Simulation summary

Crystal, Space group, Method, Volume in the random-phase approximation [A^3/atom], experimental value
Re2Ru3Os2Ir5, "Amm2, No. 38", the RPA on the volume (on r²SCAN's orbitals), 14.06, -
fluorite-type AuGa2, -, the RPA on the volume (on r²SCAN's orbitals), 18.64, volume 18.57 Å³/atom (diffraction)
Hf2Sn4Nb2O13, "P1, No. 1", the RPA on the volume (on r²SCAN's orbitals), 14.70, -